When the (0001) hcp Zr surface (t_film = 12.8 Å) is calculated with DFT-PBEsol, the DOS within ~0.2 eV of EF is 1.253 states/eV per atom.
We ran DFT (LDA) on In6AlP7 (space group I-4m2) and found that its lattice constant a is 4.087 Å and its cell length c is 40.36 Å.
When MgCdZn₂Sn₂O₈ (space group C2/m, No. 12) is calculated with SevenNet-l3i5 (machine-learned potential), the cell volume per atom is 12.6 Å³/atom.
We ran PBE+D3 on the (0001) β-Ge₃N₄ surface (space group P6₃/m, No. 176) (t_film = 7.8 Å) and found that its E_vac − E_CBM is 5.30 eV.
When Ca₃Ag₃PAs₂ (space group P3, No. 143) is calculated with PBEsol0, the theoretical maximum bandgap in the neighbourhood of the Fermi energy is 0.255 eV and the theoretical highest occupied to lowest unoccupied eigenvalue gap is 0.255 eV.
We ran DFT-PBE on the (110) surface of B2 NiAl (space group Pm-3m) (4.0 Å film) and found that its DOS within ~0.2 eV of EF is 0.750 states/eV per atom.
In the lab, EuTiO3 (I4/mcm) shows a = 5.512, c = 7.816 Å (tetragonal perovskite, 100 K, synchrotron powder XRD). When antiferrodistortive EuTiO₃ is calculated with DFT-PBEsol, the lattice constant a is 5.429 Å and the cell length c is 7.849 Å.
When Ge3Si3N8 (space group Cc) is calculated with DFT (LDA) (remark: doubtful: it includes the strain energy of another functional's geometry), the enthalpy of formation is -0.92 eV per atom.